r²SCAN+rVV10 run on NiSe₂ (space group P3̄m1, #164) finished: volume = 18.1 Å³ per atom; vs lab value: NiSe2 (Pa-3): volume = 17.65 Å³/atom (diffraction)
DFT-r2SCAN run on Sc₃NbN₄ (space group R3̄m, #166) finished: volume = 11.0 Å³ per atom